Simulation summary

[WC] ScMnNi4 [F-43m]: density of states within about 0.2 eV of the Fermi level = 0.848 states/eV per atom, spin polarisation near the Fermi level = -50.24 %, largest spin moment on one atom = 3.741 μB
[DFT-PBEsol] MgYPdAu [F-43m]: density of states within about 0.2 eV of the Fermi level = 0.563 states/eV per atom, mean Fermi velocity = 6.844 10⁵ m/s, shear modulus (Hill average) = 21.11 GPa, Young's modulus (Hill average) = 59.07 GPa, elastic constant C11 = 126.8 GPa, elastic constant C12 = 82.58 GPa
[revTPSS] SnSi2 [Imma]: density of states within about 0.2 eV of the Fermi level = 0.117 states/eV per atom
[hybrid DFT (HSE06)] Ba2AgAu4Sb3 [P-4m2]: density of states within about 0.2 eV of the Fermi level = 0.232 states/eV per atom
[DFT-PBEsol] Sc3WO [Pm-3m]: density of states within about 0.2 eV of the Fermi level = 0.539 states/eV per atom, shear modulus (Hill average) = 72.28 GPa, Young's modulus (Hill average) = 183.8 GPa, elastic constant C11 = 204.1 GPa, elastic constant C12 = 98.97 GPa, elastic constant C44 = 89.49 GPa
[HSE12s+SOC] In2AuBi3 [Cm]: density of states within about 0.2 eV of the Fermi level = 0.432 states/eV per atom
[WC] Sr2Ag3 [Immm]: density of states within about 0.2 eV of the Fermi level = 0.497 states/eV per atom
[hybrid DFT (HSE06)] MgCeSn [I4/mmm], (100) in-plane biaxial strain of +2%: density of states within about 0.2 eV of the Fermi level = 0.316 states/eV per atom, spin polarisation near the Fermi level = 18.98 %, largest spin moment on one atom = 1.054 μB, energy relative to the unstrained cell = 6.590 meV/atom, mean in-plane stress, positive in tension = 1.877 GPa; vs measured: unstrained MgCeSn (Pnma): ordered moment = 1.45 μB (for Ce, 2 K, neutron powder diffraction)
[DFT-PBEsol] HfIr2Cu [P4/mmm]: density of states within about 0.2 eV of the Fermi level = 0.800 states/eV per atom, mean Fermi velocity = 3.135 10⁵ m/s
[DFT (r2SCAN)] B19 TiAu [Pmma], (001) in-plane biaxial strain of +1.5% (remark: doubtful: the average over energy may be far from the value at the Fermi level itself, and can even change the other way): density of states within about 0.2 eV of the Fermi level = 0.753 states/eV per atom
[HISS] PdAuAgIn [I-4m2]: density of states within about 0.2 eV of the Fermi level = 0.282 states/eV per atom, mean Fermi velocity = 13.04 10⁵ m/s, shear modulus (Hill average) = 25.52 GPa, Young's modulus (Hill average) = 71.67 GPa, elastic constant C11 = 148.8 GPa, elastic constant C12 = 99.12 GPa
[optB86b-vdW] Ti2Se [P63/mmc]: density of states within about 0.2 eV of the Fermi level = 0.685 states/eV per atom